First-principles data

According to r²SCAN+D3(BJ), Bi substituting for Ta in TaMoS4 (R3m) (1 in 4) has an average DOS within approximately ±0.4 eV of the Fermi level of 0.187 states/eV per atom.
According to HSE06, v_Sn⁰ in SnRh2Ti (I4/mmm) (32-atom host supercell) (remark: doubtful: the average over energy may be far from the value at the Fermi level itself, and can even change the other way) has an average DOS within approximately ±0.4 eV of the Fermi level of 0.306 states/eV per atom.
According to SCAN+rVV10, Al7AgLa2 (P4mm) has an average DOS within approximately ±0.4 eV of the Fermi level of 0.357 states/eV per atom.
At the HSE06 level, YNiZn4 (P-6m2) shows an average DOS within approximately ±0.4 eV of the Fermi level of 0.428 states/eV per atom.
At the r²SCAN+SOC level, Cd_Al in 211 MAX phase vanadium aluminum carbide (1 of 8 replaced) shows an average DOS within approximately ±0.4 eV of the Fermi level of 0.554 states/eV per atom.
According to r2SCAN, Mo2TaCN2 (P-6m2) has an average DOS within approximately ±0.4 eV of the Fermi level of 0.302 states/eV per atom.
According to r2SCAN, v_Au⁰ in Al2AuTi (P4/mmm) (32-atom host supercell) has an average DOS within approximately ±0.4 eV of the Fermi level of 0.513 states/eV per atom.
At the r²SCAN+rVV10 level, Li_Ni in Al10NiMo (R-3) (1 of 4 replaced) shows an average DOS within approximately ±0.4 eV of the Fermi level of 0.453 states/eV per atom.
At the r2SCAN level, a neutral Sr-on-In antisite (site 3 of 4) in SrMg2In9 (P4/mmm) (24-atom cell) shows an average DOS within approximately ±0.4 eV of the Fermi level of 0.409 states/eV per atom.
According to r2SCAN, Re_Al⁰ (site 5 of 6) in Al11Re4 (P-1) (30-atom host supercell) has an average DOS within approximately ±0.4 eV of the Fermi level of 0.262 states/eV per atom.
According to PBEsol, Ni_Cu (3-fold site) in Cu4Ba3Sb4 (P-1) (1 of 12 replaced) has an average DOS within approximately ±0.4 eV of the Fermi level of 0.271 states/eV per atom.
According to vdW-DF, As_Sn in SnTlFe2O6 (R3) (1 of 4 replaced) (remark: doubtful: the cells may differ in a second way, such as a distortion that only some of them made, so their differences needn't come from the stated change) has an average DOS within approximately ±0.4 eV of the Fermi level of 0.415 states/eV per atom, a spin polarisation in the vicinity of the Fermi level of -18.61 % and a net μ_spin per cell of 1.34 Bohr magnetons.
At the SOGGA11 level, SnLaMg (Fmmm) shows an average DOS within approximately ±0.4 eV of the Fermi level of 0.518 states/eV per atom.
At the HSE06 level, Ga4Mn (R-3m) shows an average DOS within approximately ±0.4 eV of the Fermi level of 0.200 states/eV per atom and a largest atomic spin magnetic moment of 2.625 Bohr magnetons. In experiments on Ga4Mn (Im-3m), the ordered moment is 0.8 μB (for Mn, at 1.5 K, by neutron powder diffraction, on a polycrystal).
According to PBEsol, Pt3Sr (C2/m) has an average DOS within approximately ±0.4 eV of the Fermi level of 0.578 states/eV per atom.
According to LDA, a neutral Sn vacancy in SnGe5C2 (P1) (32-atom cell) has an average DOS within approximately ±0.4 eV of the Fermi level of 0.188 states/eV per atom.
At the PBEsol level, Zr10AlSnSb4 (C2) shows an average DOS within approximately ±0.4 eV of the Fermi level of 0.740 states/eV per atom.
At the HSE06 level, a neutral Y vacancy in LaYPS (R3m) (52-atom cell) shows an average DOS within approximately ±0.4 eV of the Fermi level of 0.262 states/eV per atom.
According to PBEsol, K_Sr in Ta3SrO6 (R3m) (1 of 5 replaced) has an average DOS within approximately ±0.4 eV of the Fermi level of 0.413 states/eV per atom.
At the r²SCAN+D3(BJ) level, ReMoSe4 (Pmmn) shows an average DOS within approximately ±0.4 eV of the Fermi level of 0.400 states/eV per atom.
At the HISS level, v_W⁰ in WK3S4 (I-43m) (32-atom host supercell) (remark: doubtful: the average over energy may be far from the value at the Fermi level itself, and can even change the other way) shows an average DOS within approximately ±0.4 eV of the Fermi level of 0.262 states/eV per atom.
At the r2SCAN level, Al3NiPt (P3m1) shows an average DOS within approximately ±0.4 eV of the Fermi level of 0.221 states/eV per atom.
According to BEEF-vdW, S_Sb in Sc4AsSbBi2 (P2/m) (1 of 4 replaced) has an average DOS within approximately ±0.4 eV of the Fermi level of 0.298 states/eV per atom.
At the HSE06 level, Ni3RuLa2Si4 (P-4m2) shows an average DOS within approximately ±0.4 eV of the Fermi level of 0.330 states/eV per atom, a G_Hill of 83.84 GPa, a Young's modulus (Voigt–Reuss–Hill average) of 208.1 GPa, an elastic stiffness coefficient c11 of 262.2 GPa, an elastic stiffness coefficient c12 of 71.22 GPa and an elastic stiffness coefficient c13 of 92.26 GPa.